First-principles data

When AlB2-type TiB2 (P6/mmm) is calculated with DFT-PBE (remark: doubtful), the ħω_p (directional average) is 3.567 eV and the intraband plasma energy for polarisation parallel to the basal plane is 3.664 eV. When Hf4Ni4Sn3Ge (P-43m) is calculated with DFT-PBEsol, the vL (polycrystal) is 4.911 km s⁻¹, the isotropic aggregate VS is 2.828 km s⁻¹ and the Debye temperature (elastic) is 358.2 K. We ran PET-OMAD-S+D3(BJ) (machine-learned potential) on GaAlN2 (R3m) (+0.5% uniaxial strain along [1-100]) and found that its energy relative to the unstrained structure is 0.236 meV atom⁻¹ and its stress along the uniaxial loading direction (positive for tension) is 1.415 GPa. When Ga2AlP3 (P3m1) (on the lattice of Ga2AlAs3) is calculated with DFT (LDA), the calculated minimum direct band gap is 1.143 eV. We ran mBJ on zinc blende SiGe (F-43m) (at 1 GPa) and found that its calculated band gap is 1.2 eV. Measurements on Si0.5Ge0.5 (alloy, amorphous) find an optical gap of 1.45 eV (film, hydrogenated a-Si,Ge:H, about 50 at.% Ge, glow discharge, Tauc plot). We ran DFT-PBEsol on calcite-type AlBO3 (R-3c) and found that its calculated minimum direct band gap is 5.883 eV. When Sn2GeSi (P-4m2) is calculated with RPBE, the lowest zone-center optical phonon frequency (negative if imaginary) is 60.83 1/cm. We ran LAK on Ge (germanium) (+1.5% biaxial strain in the (001) plane) and found that its mean atomic volume is 25 Å³ per atom. When unstrained Ge (Fd-3m) is measured, the volume is 22.63 Å³/atom (298 K, diffraction). When hcp Ag (P63/mmc) is calculated with PET-OMat-S (machine-learned potential), the mean atomic volume is 18 Å³ per atom. Experimentally, it has a volume of 17.81 Å³/atom (diffraction). We ran PET-OMAD-S (machine-learned potential) on normal spinel magnesium aluminium oxide and found that its mean atomic volume is 10 Å³ per atom. Experiment gives it a volume of 9.87 Å³/atom (diffraction). When AuAg2In (P3m1) is calculated with DFT-PBE (remark: doubtful), the Fermi-surface average of vF is 11.92 10⁵ m/s. When Pt (platinum) is calculated with DFT-PBEsol, the mean atomic volume is 15 Å³ per atom. Experiment gives Pt (Fm-3m) a volume of 15.09 Å³/atom (diffraction).